Calculated properties

Crystal, Space group, System, Functional, Remark, Result, experimental value
In4GaAlN6, "P3m1, #156", -, revPBE+D3(BJ), -, theoretical widest band gap in the vicinity of the Fermi level 0.388 eV; theoretical occupied-unoccupied gap 0.388 eV, -
InTe, "I4/mcm, #140", -, PBEsol, -, mean atomic volume 31 Å3/atom, InTe (Fm-3m): volume 29.22 Å³/atom (diffraction)
AlB2-type TaB2, "P6/mmm, #191", -, WC, -, DOS near E_F (about ±0.4 eV) 0.316 states/eV per atom, -
SrSi2 (001) surface, "P4_132, #213", 8.2 Å film, r2SCAN+D3(BJ), -, work function Φ 3.6 eV, -
SrAuSi3, "I4mm, #107", "Ag-for-Au substitution, 1 in 5", TPSS, -, DOS near E_F (about ±0.4 eV) 0.284 states/eV per atom, -
InGa2P3 (010) surface, "Imm2, #44", 11.8 Å film, PBE, doubtful: it includes the strain energy of another functional's geometry, surface energy per unit area 0.7 J/m^2, -
InP (110) surface, -, 4.2 Å film, PBE+D3(BJ), -, E_vac − E_VBM 5.5 eV, "ionisation energy 5.69 eV ((110) face, photoelectric threshold)"
BaNCSCl, "P2_1/m, #11", -, MACE-MPA-0+D3(BJ) (machine-learned potential), -, mean atomic volume 24 Å3/atom, volume 23.32 Å³/atom (diffraction)
Sc2Hf2Cu3Ag, I4mm, -, PBEsol, -, ΔH_f -0.1 eV atom⁻¹, -
La4S5O (010) surface, "Cm, #8", 8.6 Å film, PBE, -, surface energy per unit area 0.6 J/m^2, -
TaWN2 (100) surface, "Imm2, #44", 4.3 Å film, PBEsol, -, work function Φ 4.1 eV, -
Pt, -, -, PBE, -, Drude plasma energy ħω_p averaged over directions 8.540 eV; (ρλ)_avg over directions 3.557 10⁻¹⁶ Ω m², "plasma energy 5.15 eV (fcc, optical)"